Computed values

compound, symmetry, system, method, remark, result, experiment
monoclinic Sr2GeS4, "P21/m, No. 11", -, HSE06 hybrid DFT, -, "computed direct gap Eg,dir 3.521 eV", -
tetragonal BiIn2Ni4Ti4Sb, "I-4, No. 82", -0.5% biaxial strain in the (001) plane, HSE06 hybrid DFT, -, "computed direct gap Eg,dir 0.561 eV; strain energy per atom 0.693 meV/atom; average in-plane stress (tensile positive) -1.294 GPa", -
rhombohedral PdMo3Se8, "R-3, No. 148", -, MACE-MPA-0 (machine-learned potential), -, cell volume per atom 20 Å^3/atom, -
cubic AlFeCo2, "Fm-3m, No. 225", -, GGA-PBEsol, -, average DOS within approximately ±0.2 eV of the Fermi level 0.280 states/eV per atom; mean Fermi speed 6.004 10⁵ m/s; spin polarization P close to the Fermi level 54.74 %; largest local spin magnetic moment μ_spin 2.729 μ_B, "CoFe0.5Al0.5 (Pm-3m): ordered moment = 2.68 μB (film, 10 nm, for Fe, 300 K, XMCD sum rules)"
ScGaAl2N4, P3m1, -, r2SCAN0, -, computed VBM–CBM gap 5.1 eV, -
tetragonal ScB3N4, "P-4m2, No. 115", -, GFN1-xTB (tight binding), -, cell volume per atom 7 Å^3/atom, -
tetragonal Al3PSb2, "I-4m2, No. 119", at 1.5 GPa, r2SCAN meta-GGA, -, relative volume change -2.184 %, -
trigonal Os3TiZr2, "P-3m1, No. 164", -, GGA-PBEsol, -, polycrystalline longitudinal sound velocity 5.312 km s⁻¹; vt (polycrystal) 2.861 km s⁻¹; elastic Debye temperature θD 375.5 K, -
rhombohedral H6O2ICl, "R3m, No. 160", -, vdW-DF-C09, doubtful: it relaxed to a cell whose proportions differ from the given one's by over 8%, B0 17 GPa, -
monoclinic SnSr2O2SeS, "Cm, No. 8", -, SevenNet-l3i5 (machine-learned potential), -, Voigt–Reuss–Hill shear modulus 20.81 GPa; Hill Young's modulus EH 54.36 GPa; frequency of the highest optical mode at Γ in the computed cell 542.6 cm⁻¹; mixing energy relative to Sr2SnO2S2 and Sr2SnO2Se2 in the C2/m structure 4.467 meV/atom; VRH Poisson's ratio 0.306; polycrystalline longitudinal sound velocity 3.916 km s⁻¹, -
Co3Al2Ga, P-3m1, -, HSE06 hybrid DFT, doubtful: it includes the strain energy of another functional's geometry, ΔHf -0.3 eV/atom, -
orthorhombic CrReB2, "Amm2, No. 38", -, HSE06 hybrid DFT, -, B0 362 GPa, -
rhombohedral Cd3HgS3Se, "R3m, No. 160", -, r2SCAN+D3(BJ), -, ΔHf -0.7 eV/atom, -
orthorhombic HgLiFrTeSe, "C2221, No. 20", -, GGA-PBEsol, -, lowest ω_opt(Γ) (< 0 if imaginary) 26.99 cm⁻¹, -
Cd2Zn3Se4Te, Imm2, -, HSE06 hybrid DFT, -, computed VBM–CBM gap 1.5 eV, -
hexagonal AlNbMn, "P63/mmc, No. 194", on the lattice of TiNbAl, GGA-PBEsol, -, total magnetic moment per atom 0.8 μB per atom, -
tetragonal strontium carbide, "I4/mmm, No. 139", -0.5% biaxial strain in the (100) plane, TASK, -, "computed direct gap Eg,dir 3.366 eV", -
trigonal Mo3WS6Te2, "P3m1, No. 156", +1.2% biaxial strain in the (0001) plane, M05, -, "computed direct gap Eg,dir 2.228 eV", -
cubic CuMoFr2I6, "Fm-3m, No. 225", at 0.5 GPa, r2SCAN meta-GGA, not the ground state; without LO-TO splitting, highest phonon wavenumber at q = 0 (without LO–TO splitting) 165 cm⁻¹, -
monoclinic Sn2Cu2Ba, "C2/m, No. 12", -, SG4, -, average DOS within approximately ±0.2 eV of the Fermi level 0.490 states/eV per atom, -
monoclinic Rb4HCl2Br, "P2/m, No. 10", -1% uniaxial strain along [100], PET-OMAD-S (machine-learned potential), without LO-TO splitting, highest phonon wavenumber at q = 0 (without LO–TO splitting) 459 cm⁻¹, -
V5Zn, Cmmm, -, DFT-LDA, -, average DOS within approximately ±0.2 eV of the Fermi level 1.119 states/eV per atom, -
orthorhombic IrNi2Mn3Hf6, "Immm, No. 71", -, MACE-MPA-0 (machine-learned potential), -, B0 149 GPa, -
BeTe, P-3m1, -, HSE06+D3(BJ), -, "computed direct gap Eg,dir 3.368 eV", "BeTe (zinc blende, F-43m): smallest direct gap = 4.1 eV (300 K, optical reflection)"